Computed values

Pt1 S1 Se3 Ta1 [P3m1], neutral Se-site vacancy (site 3 of 3), 24 atoms per supercell by HSE06+D3(BJ) => density of states within about 0.4 eV of the Fermi level 0.299 states/eV per atom
Ni1 Ti2 [I4/mmm], (110) facet, film 12.6 angstroms in thickness by PBEsol => density of states within about 0.2 eV of the Fermi level 1.052 states/eV per atom
Ag1 Co1 Cu1 Ni3 Sn2 [Pm] by r2SCAN (remark: doubtful) => energy of mixing from Ni3AgCu2Sn2 and Ni3AgCo2Sn2 in the Pm structure 24.58 meV/atom
Rb2NaCrF6 [Fm-3m], (110) surface, 11.9 Å film by PBEsol => surface energy 0.46 J/m2
Ba1 O8 Rh4 [R-3m], Se dopant on an O site (site 1 of 2), sublattice concentration 1/16 by SevenNet-l3i5 (machine-learned potential) => substitution energy 1.88 eV
Ag2 Cs3 I1 [C2/c] by PBEsol => volume 53.3 Å³/atom
O4 Ti1 V1 [Pmma], (100) facet, film 3.8 angstroms in thickness by PBEsol+DMFT => largest lasting moment of a d shell in the paramagnet 0.645 μB, largest instantaneous moment of a d shell 1.592 μB, mass enhancement of the quasiparticles 2.048
Mg2 Rh2 Sr1 [P4/mbm], (100) facet, film 7.8 angstroms in thickness by HISS => work function 3.74 eV
L12 Fe3Ge by r2SCAN => density of states within about 0.2 eV of the Fermi level 0.396 states/eV per atom, mean Fermi velocity 5.269 10⁵ m/s, spin polarisation near the Fermi level 8.80 %, largest spin moment on one atom 2.728 μB [expt.: ordered moment 2.2 μB (for Fe, magnetization and Mossbauer spectroscopy)]
alpha-technetium trichloride, Te dopant on a Cl site (site 2 of 3), sublattice concentration 1/18 by r2SCAN+rVV10 => lattice constant a 10.47 Å, lattice constant c 19.05 Å, mean distance from the doped site to its 2 nearest neighbours 2.723 Å, change in volume per atom -0.889 %
As1 In4 N3 [P3m1], (11-20) facet, film 5.5 angstroms in thickness by r2SCAN+D3(BJ)-ATM => ionization potential 5.11 eV
In2Se [C2/m], (001) surface, 12.2 Å film by PET-OMAD-S (machine-learned potential) => surface energy 0.35 J/m2
Ge4 Si1 Sn1 [I-4m2], (100) facet, 8.2 Å slab, dangling bonds saturated with H by LDA (remark: doubtful: it includes the strain energy of another functional's geometry) => surface energy relative to the bulk and H2 molecules 0.254 J/m²
Au2 In1 Y1, thin (110)-oriented layer, thickness ≈ 7 Å by HISS => calculated band gap 0.00 eV
AlB2-type manganese diboride, Cd dopant on a Mn site, sublattice concentration 1/8 by rVV10 (remark: doubtful: it includes the strain energy of another functional's geometry) => substitution energy 5.51 eV
Al4 Co1 Cu2 [C2/m], Au dopant on a Cu site, sublattice concentration 1/10 by MACE-MPA-0 (machine-learned potential) => substitution energy -0.26 eV
As2 Mn1 Sc6 [P-62m], (10-10) facet, film 12.5 angstroms in thickness by HISS (remark: doubtful: it includes the strain energy of another functional's geometry) => surface energy 1.02 J/m2
ordered Mg0.5Cd0.5Se [Cm] by r2SCAN => mean distance from Cd to its 4 nearest neighbours 2.658 Å
Ge6Si5C [Pm] by GFN1-xTB (tight binding) => density of states within about 0.4 eV of the Fermi level 0.111 states/eV per atom
Cd3 Hg2 Se2 Te3 [Cm], neutral Se-site vacancy (next to 1 Cd and 3 Hg), relative to the pure elements, supercell of 30 atoms by MACE-MPA-0 (machine-learned potential) => formation energy 1.28 eV
Cs1 Na2 Rb1 S1 Se1 [Imm2] by MACE-MPA-0 (machine-learned potential) => transverse speed of sound in a polycrystal 1.834 km/s, elastic Debye temperature 192.3 K
ScCuSSe [C2/m], (110) surface, 10.7 Å film by HSE06 => surface energy 0.61 J/m2
Ag2 Au5 Mg1 [C2/m], neutral Mg-site vacancy, 32 atoms per supercell by SOGGA11 => density of states within about 0.4 eV of the Fermi level 0.296 states/eV per atom
Mg1 Mn1 Sn4 [Fmmm], neutral Mn-site vacancy, relative to the pure elements, supercell of 24 atoms by PBEsol => formation energy 0.67 eV